Computed values

r2SCAN+rVV10 predicts that KAl(CO$_3$)$_2$ [R-3m] has a shear modulus of 41.3 GPa and a Young's modulus of 106 GPa.
r2SCAN+rVV10 gives CsNbB2O6 [Pmn21] a density of 3.94 g/cm³, an energy above competing phases of -12 meV/atom and a cohesive energy of 6.47 eV/atom.
r2SCAN+U predicts that Co2OCl2 [Fddd] has a largest atomic moment of 2.51 μB, a magnetisation of 0.00 T and a lead of parallel spins over the best other order of -48.5 meV per magnetic atom.
r2SCAN+rVV10 predicts that K2IrO3 [Immm] (remark: the magnetic order is undecided) has a magnetic moment of 0.00 μB/atom.
r²SCAN gives Zr$_2$TiSi$_6$ [Cmcm] a formation energy of -0.61 eV/atom.
r2SCAN+rVV10 gives Rb$_2$PaTaSe$_6$ [P6$_3$mc] (no spin) a density of 5.67 g/cm³ and a cohesive energy of 4.59 eV/atom.
r2SCAN+D4 gives SiPNCl$_6$ [P1] a density of 1.98 g/cm³ and an energy above competing phases of 61 meV/atom.
r2SCAN+rVV10 gives Cs$_2$La$_2$CoS$_5$ [Cmcm] a formation energy of -1.83 eV/atom.
r²SCAN gives NaMn2AcO6 [Fm-3m] a shear modulus of 118.7 GPa and a Young's modulus of 297 GPa.
r²SCAN gives Mn$_3$O$_4$ [I4$_1$/amd] a density of 4.96 g/cm³, an energy above competing phases of 26 meV/atom and a cohesive energy of 5.06 eV/atom. Measurements on it find a density of 4.84 g/cm³ (tetragonal, 298 K) and a cohesive energy of 3226.6 kJ/mol (298 K).
r2SCAN+rVV10 predicts that Tl$_2$ZnSiSe$_4$ [I-4] has a magnetic moment of 0.00 μB/atom.
r2SCAN+rVV10 predicts that Cs$_3$PdH$_3$ [P4/mmm] has a density of 4.38 g/cm³, an energy above competing phases of 46 meV/atom and a cohesive energy of 2.24 eV/atom.
a Pourbaix diagram (r2SCAN, with tabulated energies of ions and oxides) predicts that CoB [Pnma] (pH: 7) has a driving force to decompose in water at pH 7 and 1.23 V of 4.46 eV per atom, a share of its atoms other than O and H that dissolve or leave as gas at pH 7 and 1.23 V of 50 % and a volume of the solids with oxygen that it turns into at pH 7 and 1.23 V, over its own of 2.0.
HSE gives Na2YCuSe3 [P63/mmc] a formation energy of -1.43 eV/atom.
r²SCAN predicts that NiFeF$_6$ [R-3] has a formation energy of -2.26 eV/atom.
r2SCAN+rVV10 gives AgScSe$_2$ [R3m] a formation energy of -1.26 eV/atom.
r2SCAN+rVV10 predicts that Ba$_2$Sn [Fm-3m] has a formation energy of -0.72 eV/atom.
r2SCAN+U gives Bi2CuFeO6 [R3] a density of 8.70 g/cm³ and an energy above competing phases of 40 meV/atom.
r2SCAN+U predicts that CaCo3V4O12 [R-3] has a lesser of the donor's d share of the valence edge and the acceptor's d share of the conduction edge of 5 %.
r²SCAN predicts that Sr$_2$TlIn [Fm-3m] (no spin) has a density of 6.11 g/cm³, a cohesive energy of 2.55 eV/atom and a states at Fermi level of 0.482 per eV per atom.
r²SCAN gives Cs2AgH3 [C2/m] a density of 4.01 g/cm³ and a cohesive energy of 2.05 eV/atom.
r²SCAN predicts that CuCl$_2$ [C2/c] has a largest atomic moment of 0.58 μB, a magnetisation of 0.00 T and a lead of parallel spins over the best other order of -1 meV per magnetic atom. Experimentally, CuCl2 (C2/m) has an ordered moment of 0.5 μB (for Cu, at 2 K, by neutron diffraction, on a powder).
r²SCAN predicts that elpasolite Cs$_2$NaLaCl$_6$ [Fm-3m] has a magnetic moment of 0.00 μB/atom.
GGA-PBE predicts that Tb$_2$PdCd [Fm-3m] has a formation energy of -0.55 eV/atom.